Computed values

## FeNiB₂(010) in P2₁/m, 6.0 Å film
DFT-PBEsol results
WF: 5.34 eV

## NiAs-type SnCu(101̄0), 14.6 Å film
DFT (LDA) results
WF: 4.36 eV

## rock salt TiC(001) in Fm3̄m, 8.6 Å film
DFT-r2SCAN results
WF: 4.43 eV
experimental value: work function = 3.8 eV ((001) face, experiment quoted from Oshima et al.)

## NbAs(100) in I4₁md, 3.5 Å film
DFT-PBEsol results
WF: 4.90 eV

## Zr2S2SeTe in Pm, sheet, 1 layer
WC results
remark: doubtful
WF: 4.90 eV

## RuNiGe2 in Pmn21, (100) surface, 6.3 Å film
DFT-PBEsol results
WF: 4.61 eV

## AlNbTe₄ in P2/m, free-standing 2D crystal, 1 layer
PBE+D3(BJ) results
WF: 4.92 eV

## ordered W₀.₂₅Mo₀.₇₅Se₀.₅Te₁.₅, neutral W antisite on the Te site (W(Te)) (site 5 of 6) in a sheet, 24-atom cell
vdW-DF-C09 results
remark: doubtful
WF: 4.98 eV